V (Im-3m) / vdW-DF-C09 / mean atomic volume: 13.1 Å³/atom; vs measured: volume 13.82 Å³/atom (diffraction)
EuS (001) (Fm-3m), d_slab = 8.6 Å / SevenNet-0 (machine-learned potential) / surface energy per unit area: 0.43 J/m^2
Mn2RuGe (Ama2), (100) surface, 6.1 Å film / DFT-PBE / calculated VBM–CBM gap: 0.00 eV
ferroelectric LiO3Ta (11-20), d_slab = 10.3 Å / DFT-PBE / ionisation energy: 6.76 eV
2H-Te2W (P63/mmc) / rSCAN (remark: doubtful: it includes the strain energy of another functional's geometry) / E_form: -0.09 eV/atom; vs measured: Te2W (Pmn21): formation enthalpy -38 kJ/mol, or -0.131 eV/atom (single crystal, 298.15 K, fluorine combustion calorimetry)
AlC5Si2Ta3 (Cm) / DFT-PBEsol / mean atomic volume: 10.6 Å³/atom
B1 NY (001), d_slab = 7.4 Å / DFT-PBE / mean nearest-neighbour distance: 2.373 angstrom / film thickness (nucleus to nucleus): 4.773 angstrom / minimum distance between any two atoms: 2.360 angstrom
Ni3Pd2 (001) (Immm), d_slab = 20.3 Å / MACE-MPA-0 (machine-learned potential) / surface energy per unit area: 1.61 J/m^2
1T-S2Ta, two-dimensional crystal, 2L / PBE+D3(BJ) / cleavage energy: 0.61 J/m^2
HgZn2Te3 (P3m1), (11-20) surface, 8.8 Å film / DFT-PBEsol / mean nearest-neighbour distance: 2.624 angstrom / film thickness (nucleus to nucleus): 7.537 angstrom / minimum distance between any two atoms: 2.579 angstrom
Ni2Pd (101) (I4/mmm), d_slab = 10.3 Å / MACE-MPA-0 (machine-learned potential) / surface energy per unit area: 2.03 J/m^2
CGeSi3 (010) (Cm), d_slab = 5.3 Å / DFT-PBEsol / surface energy per unit area: 1.37 J/m^2